First-principles data

Formula, Symmetry, System, Theory, V/N [A^3/atom], measured
TiTaFe2, Fm-3m, -, SevenNet-l3i5 (machine-learned potential), 13.7, -
Ag, Fm-3m, +2% uniaxial strain along [001], SCC-DFTB (tight binding), 19.3, unstrained Ag (Fm-3m): volume 17.06 Å³/atom (diffraction)